Calculated properties

NiSn3 (P63/m), (0001) surface, 7.9 Å film by optPBE-vdW (remark: doubtful) => density of states within about 0.2 eV of the Fermi level 0.573 states/eV per atom
monoclinic TaO2 (P21/c), (010)-oriented surface, 7.2 Å thick film by r²SCAN+D3(BJ)-ATM => surface energy 1.5 J/m2
NiAgCu2Al6 (P3m1) by DFT (r2SCAN) => lattice constant a 4.153 Å, lattice constant c 10.02 Å
rhombohedral SnZnGe2O6 (R3) by HISS => density of states within about 0.4 eV of the Fermi level 0.013 states/eV per atom
tetragonal Ca4BiTe2I (I4/mmm), neutral H in an interstitial position, relative to the pure elements, supercell of 32 atoms by DFT-PBEsol (remark: doubtful) => defect formation energy 0.9 eV
rhombohedral CaYTeSe (R3m), (11-20)-oriented surface, 8.4 Å thick film by DFT (LDA) => density of states within about 0.2 eV of the Fermi level 0.635 states/eV per atom
tetragonal NbNi2Al (P4/mmm), (110)-oriented surface, 9.8 Å thick film by hybrid DFT (HSE06) => computed band gap 0.0 eV; vs lab value: bulk NbNi2Al (Fm-3m): band gap = 0 eV (a metal, no gap)
Sc2In2GaN5 (Immm), (010) surface, 9.1 Å film by DFT (LDA) (remark: doubtful: it includes the strain energy of another functional's geometry) => surface energy 1.2 J/m2